Co3Sn2Ge2 (Immm) was studied in HLE17, where its calculated VBM–CBM gap equals 0.00 eV. Ti2TaSi3 (P2/m) was studied in HSE12+SOC, where its calculated VBM–CBM gap equals 0.00 eV. ε-InSe (+1% [11-20] uniaxial strain) was studied in HSE06+D3, where its calculated VBM–CBM gap equals 1.14 eV. Experiment gives unstrained InSe (P-6m2) a band gap of 1.31 eV (4 K, near-band-edge photoluminescence peak). Within DSH, chalcopyrite CuGaS2 is found to have a calculated VBM–CBM gap of 2.80 eV. Experiment gives CuGaS2 (I-42d) a band gap of 2.38 eV (chalcopyrite, 298 K). Within evGW@r2SCAN, ZrSe2Br2 (C2/m) is found to have a calculated VBM–CBM gap of 2.88 eV. Within HSE12s, Hf3Sc3Ru4Ga2 (I4/mmm) is found to have a calculated VBM–CBM gap of 0.00 eV. Within HSE, Mg2SiGeSb4 (I-4) is found to have a calculated VBM–CBM gap of 1.11 eV. Within HSE, MgZnPt2O6 (R3) is found to have a calculated VBM–CBM gap of 2.62 eV.